{"formula": "roaldite (tetrairon nitride)", "observed": "Fe4N (P-43m): volume 10.89 Å³/atom (diffraction)", "xc": "optB88-vdW", "average volume per atom [Å³ per atom]": 10.8}
{"formula": "Ni2Mo3O8", "sg": "P6_3mc", "xc": "DFT-PBE", "average volume per atom [Å³ per atom]": 11.1}